Formula & Space group & Theory & Volume [Å³ per atom] & measured \\
\hline
Fr₃Ca₂Cl₇ & I4/mmm, tetragonal & r²SCAN+rVV10 & 33.9 & - \\
Tl2PaOs3O12 & R-3m & DFT-r2SCAN & 15.6 & - \\
Na₃Mn₂SbS₆ & C2/m, monoclinic & DFT-r2SCAN & 20.0 & - \\
MgCo₂(PO₄)₂F₂ & P1̄, triclinic & r²SCAN+U & 11.4 & - \\
Ag₆Mo₂O₇ClF₃ & P3m1, trigonal & DFT-r2SCAN & 14.9 & volume 14.97 Å³/atom (diffraction) \\
CsTb(CO₃)₂ & C2/c, monoclinic & DFT-r2SCAN & 14.3 & - \\
CrFe₂SnC & C2/m, monoclinic & DFT-r2SCAN & 12.7 & - \\
C₁₁H₂₀N₂O₂ & Pc, monoclinic & r²SCAN+rVV10 & 8.4 & - \\
U₂PtSi₃ & Pmm2, orthorhombic & DFT-r2SCAN & 19.6 & - \\
ScPdAs & Pnma, orthorhombic & DFT-r2SCAN & 17.1 & - \\
LiPa₂Pt₃ & C2/m, monoclinic & DFT-r2SCAN & 19.4 & - \\
CuMn2O5 & Cc & r²SCAN+U & 9.7 & - \\
Pd₄CuZn₃ & I4/mmm, tetragonal & DFT-r2SCAN & 13.7 & - \\
Rb3Ca(AsO4)2 & C2/m & DFT-r2SCAN & 17.1 & - \\
L21 TmCu₂In & - & DFT-r2SCAN & 17.3 & volume 17.25 Å³/atom (diffraction) \\
PtC10N2H10Cl2 & P-1 & r²SCAN+rVV10 & 11.0 & volume 11.38 Å³/atom (100 K, diffraction) \\
K₂Fe(SO₄)₂·2H₂O & P1̄, triclinic & r²SCAN+U & 11.7 & - \\
SrCaAu₂In₄ & Amm2, orthorhombic & DFT-r2SCAN & 24.6 & - \\
Tl₂HgI₂F₂ & C2/m, monoclinic & r²SCAN+rVV10 & 27.8 & - \\
Cs₅HI₄ & I4, tetragonal & r²SCAN+rVV10 & 52.0 & - \\
Mg₄NiBi & C2/c, monoclinic & DFT-r2SCAN & 22.3 & - \\
Y8NiSn2 & C2/m & DFT-r2SCAN & 28.1 & - \\
Pt₂SnSb & Pmma, orthorhombic & DFT-r2SCAN & 20.6 & - \\
LaSnF₅ & C2/c, monoclinic & DFT-r2SCAN & 21.3 & - \\